First-principles data

According to PBE+D3(BJ), AgCuS2 (P2_1/c) ((001) plane strained biaxially by +1.5%) has a near-Fermi-level density of states (DOS, window half-width ≈ 0.2 eV) of 0.394 states/eV per atom.
At the PBE+D3(BJ) level, TaMo3S6Se2 (Imm2) (uniaxial [100] strain of -2%) (remark: doubtful) shows a near-Fermi-level density of states (DOS, window half-width ≈ 0.4 eV) of 0.248 states/eV per atom.
At the DFT-LDA level, TaAl5 (R-3c) shows a near-Fermi-level density of states (DOS, window half-width ≈ 0.4 eV) of 0.268 states/eV per atom.
According to MACE-MPA-0 (machine-learned potential), LaLuAl2O6 (P-3m1) has a second-order elastic constant C44 of 120.3 GPa, a Poisson's ratio from the Hill-averaged bulk and shear moduli of 0.324, a longitudinal wave speed cL in a polycrystal of 6.119 km/s, a polycrystalline shear wave velocity of 3.123 km/s and a θD from the mean sound velocity of 449.1 K.
At the PET-OMAD-S (machine-learned potential) level, Sn2CGe (R3m) shows a second-order elastic constant C44 of 34.09 GPa.
According to optB88-vdW, CaFCl (P4/nmm) (remark: doubtful) has a hole eff. mass (directional harmonic avg.) of 1.528 m0.
At the r²SCAN level, Nb5N6 (P63/mcm) (-2% biaxial strain in the (11-20) plane) shows a computed band-gap energy of 0.0 eV.
At the GGA-PBE level, hcp Pt shows a computed band-gap energy of 0.0 eV. Experimentally, Pt (Fm-3m) has a band gap of 0 eV (a metal, no gap).
At the GGA-PBE level, Pb2TiTaO6 (P4/mmm) (remark: doubtful) shows a max. atomic spin moment ms of 0.141 μB.
According to GGA-PBE, Ba3Mn4Pt4 (Cmcm) has a max. atomic spin moment ms of 3.740 μB.
According to revPBE, AgNbS3 (R3c) (remark: doubtful: it includes the strain energy of another functional's geometry) has a ΔEf of -0.5 eV/atom.
According to TPSS, Y2ScAlN4 (P2/m) (at 6 GPa) has a computed band-gap energy of 0.2 eV.
At the GGA-PBE level, orthorhombic NiGe (Pnma) shows a cell parameter a of 5.398 Å, a lattice parameter b of 3.482 Å, a c-axis lattice parameter of 5.845 Å, a ρ of 7.938 g/cm^3, a mean distance to the closest neighbouring atom of 2.355 Å and a min. Ni–1NN distance of 2.355 Å. In the lab, it shows a = 5.381, b = 3.428, c = 5.811 Å (diffraction, on the paper's own axes).
According to GGA-PBE, Hf3ZrC3N (Pmmm) has an average volume per atom of 12 Å3/atom.
According to GGA-PBE, cubic BaZrO3 (Pm-3m) (at 12 GPa) (remark: without LO-TO splitting) has a highest phonon wavenumber at q = 0 (without LO–TO splitting) of 558 cm^-1. In experiments on BaZrO3 (cubic perovskite, Pm-3m) at ambient pressure, the highest zone-centre phonon is 520 cm⁻¹ (ceramic, IR spectroscopy).
According to vdW-DF-cx, PdFeCoNi (Pmm2) has a near-Fermi-level density of states (DOS, window half-width ≈ 0.2 eV) of 1.035 states/eV per atom, a ⟨vF⟩ of 2.718 10⁵ m/s, a spin polarisation of the electronic states near the Fermi level of -70.98 % and a max. atomic spin moment ms of 2.751 μB.